First-principles data

Crystal  Symmetry  Case  Theory  Remark  Result  experiment
CdBaF4  Cmc21  -  vdW-DF3-opt2  doubtful: it includes the strain energy of another functional's geometry  enthalpy of formation -3.11 eV atom⁻¹  -
MnFe2Ni  I4/mmm  -1% biaxial strain in the (001) plane  HSE12s  doubtful: it relaxed to a cell whose proportions differ from the given one's by over 8%  density of electronic states g(E) within roughly 0.2 eV on either side of the Fermi level 0.466 states/eV per atom; DOS spin polarization near EF -48.50 %; highest spin moment of any atom 4.212 Bohr magnetons; strain energy -125.1 meV atom⁻¹; average in-plane normal stress (+ tensile, − compressive) 1.857 GPa  -
ordered Al0.6Ga0.4As  R3m  -  r2SCAN meta-GGA  -  volume 22.8 A^3/atom  -
ordered CaGa0.5Al0.5  Cmcm  -  GGA-PBEsol  -  volume 24.0 A^3/atom  -
ordered Cd0.75Zn0.25Te  P-43m  -  PBEsol+D3(BJ)  -  volume 31.1 A^3/atom  -
AgLiB2Se4  I-4  constrained to the LiAgB2S4 lattice  DD-r²SCANH  -  calculated energy gap 2.61 eV  -
Nb2TiAu2  I4/mmm  -  HSE06 hybrid DFT  without LO-TO splitting  highest Γ-point phonon frequency 276 1/cm  -
GeTeSe  P3m1  -  r2SCAN meta-GGA  -  density of electronic states g(E) within roughly 0.4 eV on either side of the Fermi level 0.556 states/eV per atom; maximum zone-centre vibrational frequency of the computational cell 197.3 1/cm  -
AuSnSb2  Cmmm  at 0.5 GPa  TM  -  mean Fermi speed 9.407 10⁵ m/s  -
HgZnCo2Pt8  I4/mmm  -  MACE-MPA-0 (machine-learned potential)  -  enthalpy of formation -0.10 eV atom⁻¹  -
Sn2Ir2Mg  P-3m1  -0.75% biaxial strain parallel to (11-20)  HISS+SOC  -  density of electronic states g(E) within roughly 0.2 eV on either side of the Fermi level 0.323 states/eV per atom; strain energy 1.941 meV atom⁻¹; average in-plane normal stress (+ tensile, − compressive) -2.295 GPa  -
Sn3SSe2Te3  P3m1  constrained to the Pt3SSe2Te3 lattice  HSE06 hybrid DFT  doubtful  density of electronic states g(E) within roughly 0.2 eV on either side of the Fermi level 0.314 states/eV per atom  -
SnNi6Ta  P4/mmm  -1% biaxial strain parallel to (110)  PET-OMat-S (machine-learned potential)  -  volume 12.5 A^3/atom  -
Ca2SnS3  Immm  -  r2SCAN meta-GGA  -  volume 23.8 A^3/atom  -
AgBaSi2P3  P21/m  -  r2SCAN meta-GGA  -  mean Ag-site bond distance (CN = 3) 2.503 Å  -
AlB2-type manganese diboride  -  uniaxial [1-100] strain of +1.5%, laterally clamped  MS2  -  calculated energy gap 0.00 eV  unstrained MnB2 (P6/mmm): band gap 0 eV (a metal, no gap)
ScVO4 (scandium vanadate)  P2/c  uniaxial [010] strain of -2.4%, laterally clamped  MN15-L  -  calculated Eg^dir 2.885 eV  unstrained ScVO4 (I41/amd): optical gap 3.49 eV (77 K, lowest band of the luminescence excitation spectrum)
SrAl  Cmcm  -  HSE06 hybrid DFT  -  density of electronic states g(E) within roughly 0.2 eV on either side of the Fermi level 0.659 states/eV per atom; mean Fermi speed 3.968 10⁵ m/s  -
Al2InSc2N5  R-3m  -3.6% biaxial strain parallel to (0001)  GGA-PBEsol  -  volume 9.7 A^3/atom  -
TaVMoRu  P4mm  +1.5% biaxial strain in the (100) plane, other dimensions held  HSE06 hybrid DFT  -  lowest zone-center optical phonon frequency (negative if imaginary) 127.1 1/cm  -
Pt2Mo  Immm  (100) biaxial strain, ε∥ = +1.6%, ε⊥ = 0  OFR2  -  density of electronic states g(E) within roughly 0.2 eV on either side of the Fermi level 0.646 states/eV per atom; mean Fermi speed 5.047 10⁵ m/s; strain energy 16.00 meV atom⁻¹; average in-plane normal stress (+ tensile, − compressive) 10.43 GPa  -
SnCl3Br  Pmn21  -  DFT-LDA  -  volume 29.0 A^3/atom  -
Al3Ga2PSb4  R3m  -  r2SCAN meta-GGA  without LO-TO splitting  highest Γ-point phonon frequency 419 1/cm  -
Au2RbPTe4  I222  -  HISS+SOC  -  calculated energy gap 1.40 eV  -
MgAg5Ca  I-4m2  -  PET-OMAD-S (machine-learned potential)  -  lowest zone-center optical phonon frequency (negative if imaginary) 62.53 1/cm  -
RuTi2Si2  P4/mbm  -  GGA-PBEsol  -  volume 14.3 A^3/atom  -
Ba2SrW2O9  R-3m  +3.38% shear strain between [1-100] and [0001]  SOGGA11  -  mean clamped-ion dielectric constant 4.574; orientationally averaged refractive index in the long-wavelength limit 2.139  -
Sn2Ti2Te3SSe4  P1  -  GGA-PBEsol  doubtful: the gap is so narrow that the bands may be crossed or inverted  calculated energy gap 0.11 eV  -
AlB2-type zirconium diboride  -  under +4.5% shear between [11-20] and [1-100]  HSE12+SOC  -  lowest zone-center optical phonon frequency (negative if imaginary) 455.4 1/cm  -
ordered CaAs0.25P2.75  P1  +2% biaxial strain parallel to (100)  HSE06 hybrid DFT  -  calculated energy gap 1.75 eV  -
Lu2C3N6  C2/m  -  DFT-LDA  doubtful  hole eff. mass (directional harmonic avg.) 1.269 m₀  -
AlGa4PSb4  R3m  -  TPSS  -  density of electronic states g(E) within roughly 0.2 eV on either side of the Fermi level 0.035 states/eV per atom  -